Formula & Symmetry & System & Functional & Remark & Volume per atom [A^3/atom] & expt. \\
\hline
Hf$_{3}$SnO$_{8}$ & Amm2 & under uniaxial strain of +0.75% in the [001] direction & PBE & - & 11.5 & - \\
SnZrO$_{3}$ & R3m & (0001)-plane biaxial strain: +1% & PET-MAD-S 1.6+D3(BJ) (machine-learned potential) & - & 14.6 & - \\
SnZr$_{2}$WS$_{8}$ & P3m1 & - & GFN1-xTB (tight binding) & doubtful: it relaxed to a cell whose proportions differ from the given one's by over 8% & 19.2 & - \\
Co$_{4}$AgCu$_{3}$ & I4/mmm & under uniaxial strain of +0.8% in the [001] direction & SevenNet-l3i5 (machine-learned potential) & - & 12.3 & - \\
TaMoC$_{2}$ & P4/mmm & - & r²SCAN & - & 10.8 & - \\
SnGe3 & P-6m2 & - & GFN1-xTB (tight binding) & - & 26.3 & - \\
tetragonal ordered HgS$_{0.25}$Se$_{0.25}$Te$_{0.5}$ & P$\bar{4}$2m & - & r²SCAN & - & 31.6 & - \\
Si$_{6}$GeSn$_{5}$ & Cm & - & SCAN & - & 27.8 & - \\
MoSi$_{2}$ & Fm$\bar{3}$m & - & PBEsol & - & 16.3 & MoSi2 (I4/mmm): volume 13.42 Å³/atom (diffraction) \\
Eu$_{2}$PrAlO$_{5}$ & Cmc2$_{1}$ & - & PBE+U & - & 16.2 & - \\
SnZn2PSb & P4mm & - & PET-OMat-S (machine-learned potential) & - & 25.1 & - \\
hcp Cu & - & under uniaxial strain of +1% in the [11$\bar{2}$0] direction & PBE & - & 12.0 & unstrained Cu (Fm-3m): volume 11.58 Å³/atom (diffraction) \\
RbO4Cl & F-43m & - & PBE & - & 20.0 & volume 18.65 Å³/atom (diffraction) \\
In3As2Sb & Pm & - & PBE & - & 31.8 & - \\
Cs6CoZnCl10 & I-42m & -2.4% uniaxial strain along [110] & PET-OMat-S (machine-learned potential) & - & 36.2 & - \\
In$_{2}$NAs & R3m & (11$\bar{2}$0)-plane biaxial strain: +1% & PBE & - & 22.5 & - \\
Ge$_{3}$C & Pmn2$_{1}$ & - & PBE & - & 17.7 & - \\
β-quartz SiO$_{2}$ & - & at 5 GPa & non-SCC DFTB (tight binding) & - & 12.6 & SiO2 (P6222) at ambient pressure: volume 13.23 Å³/atom (diffraction) \\
osbornite (TiN) & - & - & MEAM (force field) & - & 9.6 & volume 9.51 Å³/atom (diffraction) \\
KNaLi$_{2}$Se$_{2}$ & P4mm & - & PET-OMat-S (machine-learned potential) & - & 23.0 & - \\
wurtzite ZnO & P6$_{3}$mc & (0001)-plane biaxial strain: +3% & BLYP & - & 13.2 & unstrained ZnO (P63mc): volume 11.90 Å³/atom (298 K, diffraction) \\
K$_{5}$CuSb$_{2}$ & R$\bar{3}$m & (0001)-plane biaxial strain: +1.2% & PET-OMat-S (machine-learned potential) & - & 37.6 & - \\
Fe$_{5}$Co$_{4}$Pd & P4/mmm & - & LDA & - & 11.0 & - \\
MgSeO & R3 & - & PBE+D3(BJ) & - & 14.6 & - \\
A15 Nb$_{3}$Os & - & - & PBE & - & 17.1 & volume 16.93 Å³/atom (diffraction) \\
ZrTi$_{3}$N$_{4}$ & C2/m & - & WC & - & 10.1 & - \\
LiBiHf$_{2}$O$_{6}$ & C2/m & (001)-plane biaxial strain: +1.6% & PBE & - & 15.7 & - \\
NaMgAs & P4/nmm & (001)-plane biaxial strain: -2.4% & PBE+D3(BJ) & - & 21.5 & unstrained NaMgAs (P4/nmm): volume 23.18 Å³/atom (diffraction) \\
KLuAlTaO$_{6}$ & P4mm & - & PBE & - & 12.0 & - \\
ZnS & P6$_{3}$mc & (11$\bar{2}$0)-plane biaxial strain: +1.6% & Stillinger-Weber (force field) & - & 20.1 & unstrained ZnS (16-layer polytype, P63mc): volume 19.78 Å³/atom (diffraction) \\
AsS & Fm$\bar{3}$m & - & PBEsol & - & 18.9 & AsS (P21/c): volume 25.21 Å³/atom (diffraction) \\
Na$_{6}$MnAs$_{4}$ & P6$_{3}$mc & - & PBE & - & 24.9 & - \\